Simulation summary

crystal; space group; system; functional; remark; result; lab value
Cd2N; Pbcn; -; DFT-LDA; -; density of states within about 0.4 eV of the Fermi level 0.370 states/eV per atom; -
AlGaNb2O8; Cm; +0.5% uniaxial strain along [001]; r²SCAN; -; calculated band gap 3.93 eV; -
N-Nb₂O₅; -; (001) biaxial strain, ε = -3.6%; GGA-PBEsol; doubtful: the cell isn't fully relaxed; volume 13.2 Å³/atom; unstrained Nb2O5 (C2/c): volume 11.91 Å³/atom (diffraction)
NiMo₃W₂; #47; -; HSE; -; density of states within about 0.2 eV of the Fermi level 0.671 states/eV per atom; -
Sc8In2AlGa; Imm2; -; GGA-PBEsol; -; density of states within about 0.4 eV of the Fermi level 1.153 states/eV per atom; -
CoMnO₄; #4; -; rVV10; doubtful; net magnetic moment 0.33 μB/atom; -
C2H8N4O3; P21/c; at 1 GPa; PET-OMat-S+D3(BJ) (machine-learned potential); -; lowest optical phonon at the zone centre (negative if imaginary) 56.99 cm⁻¹; -
In₂AlGa₃Hg₂; #71; -; GGA-PBEsol; -; density of states within about 0.2 eV of the Fermi level 0.358 states/eV per atom; -